{"compound": "half-Heusler LuNiSb", "space_group": "F-43m", "system": "at 2 GPa", "method": "r2SCAN", "V/N [Å^3/atom]": 19.7, "experiment": "LuNiSb (F-43m) at ambient pressure: volume 20.04 Å³/atom (diffraction)"}